Simulation summary

When ZrPdGe [P6̄m2] is calculated with PBEsol, the bulk modulus B is 158 GPa.
When AuCuS [Cmcm] is calculated with PET-OMAD-S (machine-learned potential), the bulk modulus B is 68 GPa.
When SrFe₂O₆ [P6₃/mcm] is calculated with r2SCAN (remark: not the ground state), the bulk modulus B is 114 GPa.
When TiTa₂Mo [Fm3̄m] is calculated with PBEsol, the bulk modulus B is 201 GPa.
We ran PET-OMat-S (machine-learned potential) on Sr₂Cu₆Sn [C2/m] and found that its bulk modulus B is 60 GPa.
When KCoSe2 [C2/c] is calculated with PET-OMat-S (machine-learned potential) (remark: not the ground state), the bulk modulus B is 16 GPa.
When Ta₃Ni [Pm3̄n] is calculated with vdW-DF-cx, the bulk modulus B is 222 GPa.
When TiGa₇ [Fm3̄m] is calculated with HSE06, the bulk modulus B is 78 GPa.
When Ba₆MgAu [I4/mmm] is calculated with HSE06, the bulk modulus B is 12 GPa.
We ran MACE-MPA-0 (machine-learned potential) on Co₆RhNi [Pmm2] and found that its bulk modulus B is 206 GPa.
When Co₅O₈ [F4̄3m] is calculated with PET-OMat-S (machine-learned potential), the bulk modulus B is 140 GPa.
We ran SevenNet-0+D3(BJ) (machine-learned potential) on C₅H₄Cl₂OS₂ [C2/c] (on the lattice of C5H4Br2OS2) and found that its bulk modulus B is 9 GPa.
When KHF2 [P63/mmc] (on the lattice of TlHF2) is calculated with PBEsol, the bulk modulus B is 11 GPa. In the lab, unstrained KHF2 (I4/mcm) shows a bulk modulus of 25.1 GPa (powder).
When Sc₂In₂AlN₅ [R3m] is calculated with PET-OMAD-S (machine-learned potential), the bulk modulus B is 192 GPa.
When K₂Na₃Br₅ [C2/m] is calculated with PET-MAD-S 1.6+D3(BJ) (machine-learned potential), the bulk modulus B is 19 GPa.
When CuAgAl₂S₃Te [Cm] is calculated with MACE-MPA-0+D3(BJ) (machine-learned potential), the bulk modulus B is 69 GPa.
We ran HSE06 on GdAgOS [P4/nmm] and found that its bulk modulus B is 83 GPa.
When FeIr₄Al₃ [P4/mmm] is calculated with PBEsol, the bulk modulus B is 250 GPa.
When La₄Au₃Pb [Pmm2] is calculated with HSE06, the bulk modulus B is 61 GPa.
When Ta2W2Co [I4/mmm] (on the lattice of Ta2W2Ru) is calculated with r2SCAN, the bulk modulus B is 225 GPa.
When SrAuO2 [P4/mmm] is calculated with PBEsol, the bulk modulus B is 112 GPa.
We ran MACE-MPA-0 (machine-learned potential) on Ba₄PBiO [I4mm] and found that its bulk modulus B is 34 GPa.
We ran PET-OMat-S (machine-learned potential) on CrRePt6 [P4/mmm] and found that its bulk modulus B is 206 GPa.
When La3Ru2Zn4 [C2/m] is calculated with r2SCAN, the bulk modulus B is 65 GPa.